{"compound": "KH₇C₃O₃", "space_group": "C2/m, monoclinic", "method": "r²SCAN+rVV10", "linear pressure coefficient of E_g [meV/GPa]": 115, "calculated band gap volume deformation potential [eV]": -2.61, "calculated slope of the minimum direct gap vs. ln(V/V_0) [eV]": -3.31, "bulk modulus of elasticity [GPa]": 22.6}
{"compound": "CaInCr₂O₈", "space_group": "I4̄m2, tetragonal", "method": "r²SCAN+U", "electron band mass [m_e]": 2.40}
{"compound": "SrPd₂AsP", "space_group": "I4/mmm, tetragonal", "method": "DFT (r2SCAN)", "intensity reflection coefficient at 450 nm [%]": 35, "intensity reflection coefficient at 550 nm [%]": 47, "intensity reflection coefficient at 633 nm [%]": 48, "intensity reflection coefficient at 650 nm [%]": 49}
{"compound": "BaRh2SnGe", "space_group": "I4mm", "method": "DFT (r2SCAN)", "intensity reflection coefficient at 450 nm [%]": 46, "intensity reflection coefficient at 550 nm [%]": 45, "intensity reflection coefficient at 633 nm [%]": 48, "intensity reflection coefficient at 650 nm [%]": 50}
{"compound": "CaScCo4", "space_group": "F-43m", "method": "DFT (r2SCAN)", "electric field gradient (EFG) V_zz at calcium nuclei [×10²¹ V/m²]": 0.00, "electric field gradient (EFG) V_zz at scandium nuclei [×10²¹ V/m²]": 0.00, "electric field gradient (EFG) V_zz at cobalt nuclei [×10²¹ V/m²]": -2.63, "asymmetry parameter of the electric field gradient at Co": 0.00, "Co NQCC (absolute value) [MHz]": 26.7, "highest Co NQR frequency [MHz]": 5.71}
{"compound": "Sr₂BiH", "space_group": "P4/nmm, tetragonal", "method": "r²SCAN+rVV10", "average volume per atom [A^3/atom]": 27.8}
{"compound": "In₂GaTe₄", "space_group": "I4̄2m, tetragonal", "method": "r²SCAN+rVV10", "In 5s partial density of states at the Fermi level per eV per In atom": 0.37, "In 5p partial density of states at the Fermi level per eV per In atom": 0.17, "Ga 4s partial density of states at the Fermi level per eV per Ga atom": 0.034, "Ga 4p partial density of states at the Fermi level per eV per Ga atom": 0.048, "Te 5s partial density of states at the Fermi level per eV per Te atom": 0.032, "Te 5p partial density of states at the Fermi level per eV per Te atom": 0.25}
{"compound": "Fe₁₃O₁₄", "space_group": "R3̄, rhombohedral", "method": "r²SCAN+U", "average net Bader charge per Fe atom [e]": 1.50, "average net Bader charge per O atom [e]": -1.40}
{"compound": "ZrTi₂Ru₃", "space_group": "P4/mmm, tetragonal", "method": "DFT (r2SCAN)", "shear elastic modulus [GPa]": 101, "tensile modulus [GPa]": 263, "Poisson's ratio (μ)": 0.30, "theoretical density [g/cm³]": 8.82, "bulk modulus of elasticity [GPa]": 214, "universal anisotropy factor A_U": 0.43}
{"compound": "SrB₂Br₈", "space_group": "C2/c, monoclinic", "method": "r²SCAN+rVV10", "energy spacing of the two uppermost valence bands [eV]": 0.00}
{"compound": "Sc₂CoPd", "space_group": "P4/mmm, tetragonal", "method": "DFT (r2SCAN)", "intensity reflection coefficient at 450 nm [%]": 43, "intensity reflection coefficient at 550 nm [%]": 47, "intensity reflection coefficient at 633 nm [%]": 55, "intensity reflection coefficient at 650 nm [%]": 55}
{"compound": "TcSe₃O₄", "space_group": "Pm, monoclinic", "method": "r²SCAN+rVV10", "DOS effective mass m_d* of the conduction band [m_e]": 2.3, "effective density of states in the conduction band at 300 K [cm^-3]": 8.6e+19, "energy distance from the lowest conduction band to the next [eV]": 2.25, "effective mass of holes [m_e]": 1.4, "density of states effective mass of holes [m_e]": 2.4, "effective DOS N_v (T = 300 K) [cm^-3]": 9.2e+19}
{"compound": "Na₂PdS₂", "space_group": "Cmc2₁, orthorhombic", "method": "DFT (r2SCAN)", "DOS effective mass m_d* of the conduction band [m_e]": 2.4, "effective density of states in the conduction band at 300 K [cm^-3]": 9.5e+19, "energy distance from the lowest conduction band to the next [eV]": 0.17, "effective mass of holes [m_e]": 2.2, "density of states effective mass of holes [m_e]": 2.7, "effective DOS N_v (T = 300 K) [cm^-3]": 1.1e+20}
{"compound": "NiIr", "space_group": "C2/m, monoclinic", "method": "DFT (r2SCAN)", "elastic tensor component C46 [GPa]": -29.7}
{"compound": "Sr₂NiSbO₆", "space_group": "C2/m, monoclinic", "method": "r²SCAN+U", "Sr 4d partial density of states at the Fermi level per eV per Sr atom": 0.001, "Ni 3d partial density of states at the Fermi level per eV per Ni atom": 0.050, "Sb 5s partial density of states at the Fermi level per eV per Sb atom": 0.003, "Sb 5p partial density of states at the Fermi level per eV per Sb atom": 0.001, "O 2p partial density of states at the Fermi level per eV per O atom": 0.025}
{"compound": "Ba₂MgSn₆", "space_group": "P3̄m1, trigonal", "method": "DFT (r2SCAN)", "average volume per atom [A^3/atom]": 30.4}
{"compound": "LaGa₂Al", "space_group": "Cmcm, orthorhombic", "method": "DFT (r2SCAN)", "occupation n_4p per Ga atom": 2.0, "occupied Ga 4p band center relative to the Fermi level [eV]": -2.90, "occupation n_3p per Al atom": 1.9, "occupied Al 3p band center relative to the Fermi level [eV]": -3.26}
{"compound": "ZrNiCuAl", "space_group": "P63mc", "method": "DFT (r2SCAN)", "Zr 4d partial density of states at the Fermi level per eV per Zr atom": 0.87, "Ni 3d partial density of states at the Fermi level per eV per Ni atom": 0.52, "Cu 3d partial density of states at the Fermi level per eV per Cu atom": 0.14, "Al 3p partial density of states at the Fermi level per eV per Al atom": 0.37}
{"compound": "C₂₀H₁₆N₆O₈S₂", "space_group": "P1̄, triclinic", "method": "r²SCAN+rVV10", "electric field gradient (EFG) V_zz at sulfur nuclei [×10²¹ V/m²]": 19.0, "asymmetry parameter of the electric field gradient at S": 0.78, "S NQCC (absolute value) [MHz]": 31.9, "highest S NQR frequency [MHz]": 17.5}
{"compound": "Ni8Ga2Si", "space_group": "C2/m", "method": "DFT (r2SCAN)", "elastic tensor component C44 [GPa]": 103, "elastic tensor component C55 [GPa]": 33.9, "elastic tensor component C66 [GPa]": 94.5, "elastic tensor component C15 [GPa]": -33.6, "elastic tensor component C25 [GPa]": -5.3, "elastic tensor component C35 [GPa]": 35.6}
{"compound": "RbAuS", "space_group": "Cmcm, orthorhombic", "method": "r²SCAN+rVV10", "average volume per atom [A^3/atom]": 28.8, "experiment": "volume 29.63 Å³/atom (diffraction)"}
{"compound": "C4H7N3O4S", "space_group": "P21/c", "method": "r²SCAN+rVV10", "shortest H–N bond length [Å]": 1.01, "shortest H–O bond length [Å]": 1.01, "shortest C–H bond length [Å]": 1.08, "shortest C–N bond length [Å]": 1.32, "shortest O–S bond length [Å]": 1.45}
{"compound": "Y₃Ir₈B₆", "space_group": "Fmmm, orthorhombic", "method": "DFT (r2SCAN)", "average volume per atom [A^3/atom]": 13.6}
{"compound": "MnRhIr₂", "space_group": "P4/mmm, tetragonal", "method": "DFT (r2SCAN)", "shortest Mn–Ir bond length [Å]": 2.69, "shortest Rh–Ir bond length [Å]": 2.69}